Simulation summary

## 2H-GaS, two-dimensional crystal, 1-layer-thick film
PBE+D3(BJ) results
enthalpy of formation: -0.67 eV atom⁻¹

## In3Au3Sb2 (Pmm2)
PBEsol results
remark: doubtful: it includes the strain energy of another functional's geometry
enthalpy of formation: -0.03 eV atom⁻¹

## Ga2AlAs2Sb (P1)
PBE results
enthalpy of formation: -0.30 eV atom⁻¹

## NbSe2 (P6_3/mmc), two-dimensional crystal, 1-layer-thick film
PBE+D3(BJ) results
enthalpy of formation: -0.70 eV atom⁻¹

## MgLi5 (P-62m)
PBE results
enthalpy of formation: -0.03 eV atom⁻¹

## GaAl3Sc2N6 (Cm)
PBEsol results
enthalpy of formation: -1.33 eV atom⁻¹

## Bi3SbTe6 (Cm)
PBEsol+D3(BJ) results
remark: doubtful: it includes the strain energy of another functional's geometry
enthalpy of formation: -0.17 eV atom⁻¹

## antiperovskite InLa3N (Pm-3m)
MACE-MPA-0 (machine-learned potential) results
enthalpy of formation: -0.90 eV atom⁻¹

## Mo3SSe4Te (Cm), two-dimensional crystal, 1-layer-thick film
LDA results
remark: doubtful: it includes the strain energy of another functional's geometry
enthalpy of formation: -0.66 eV atom⁻¹

## In2S3 (Imm2)
r²SCAN+SOC results
remark: doubtful: it includes the strain energy of another functional's geometry
enthalpy of formation: -0.73 eV atom⁻¹
measured: In2S3 (I41/amd): formation enthalpy = -355.8 kJ/mol (298 K)

## NbTaO5 (P2/m)
PBE results
enthalpy of formation: -2.73 eV atom⁻¹

## GaAl6BAs8 (P3m1)
PBE results
enthalpy of formation: -0.31 eV atom⁻¹

## Ti3ZrS5O3 (Amm2)
r²SCAN+rVV10 results
remark: doubtful: it includes the strain energy of another functional's geometry
enthalpy of formation: -2.10 eV atom⁻¹

## HgCaP (P-62m)
revPBE+D3(BJ) results
remark: doubtful: it includes the strain energy of another functional's geometry
enthalpy of formation: -0.61 eV atom⁻¹

## ordered Sn0.5Ge0.5Se (P2_1/m), two-dimensional crystal, 1-layer-thick film
LDA results
enthalpy of formation: -0.22 eV atom⁻¹

## Al5Pt2NiCoRu (Amm2)
PBE results
enthalpy of formation: -0.79 eV atom⁻¹

## Ti2IrNiSi2 (P21/m)
MACE-MPA-0 (machine-learned potential) results
enthalpy of formation: -0.93 eV atom⁻¹

## TaNaO3 (R-3)
PBE results
enthalpy of formation: -2.64 eV atom⁻¹
measured: TaNaO3 (orthorhombic perovskite, Pnma): formation enthalpy = -1378 kJ/mol (powder, 298 K, oxide melt solution calorimetry with thermochemical cycle)

## ZrCo2Si2 (I4/mmm)
MACE-MPA-0 (machine-learned potential) results
enthalpy of formation: -0.81 eV atom⁻¹

## GaIn2AlP3As (Cm)
PBE+D3(BJ)+SOC results
remark: doubtful: it includes the strain energy of another functional's geometry
enthalpy of formation: -0.30 eV atom⁻¹

## MnSi2 (I4/mcm)
PBE results
enthalpy of formation: -0.25 eV atom⁻¹

## ZnNiCaP2 (I-4m2)
PBEsol results
enthalpy of formation: -0.66 eV atom⁻¹

## Cd3S2Se (Imm2)
r²SCAN results
enthalpy of formation: -0.78 eV atom⁻¹

## HfSeTe (P3m1), sheet, 1 layer
vdW-DF-cx results
remark: doubtful: it includes the strain energy of another functional's geometry
enthalpy of formation: -0.98 eV atom⁻¹